Calculated properties

TaNb2C3 in P-3m1 by PET-OMat-S (machine-learned potential) (remark: without LO-TO splitting) -> highest optical phonon frequency at Γ 620 cm⁻¹
HfSiC2 in R3m by optB88-vdW (remark: without LO-TO splitting) -> highest optical phonon frequency at Γ 766 cm⁻¹
zinc telluride (ZnTe) in F-43m, #216 by PW91 -> mean atomic volume 29.1 Å^3/atom; vs expt.: volume = 28.22 Å³/atom (diffraction)
villiaumite (sodium fluoride), at 1.5 GPa by PBEsol -> mean atomic volume 12.1 Å^3/atom; vs expt.: NaF (Fm-3m) at ambient pressure: volume = 12.44 Å³/atom (303 K, diffraction)
LaLuV2O8 (lanthanum lutetium vanadium oxide) in I-4m2, #119 by PBEsol -> calculated electronic band gap 2.91 eV
NbTa2CN2 in P3m1, #156 by r2SCAN -> (ρλ)_c 122.4 10⁻¹⁶ Ω m²
In2BP2As in I-4m2, #119 by PBEsol (remark: without LO-TO splitting) -> highest optical phonon frequency at Γ 577 cm⁻¹
Ga2AlSb3 (gallium aluminum antimonide) in I-4m2, #119 by PBEsol -> calculated lowest direct band-gap energy E_dir 0.364 eV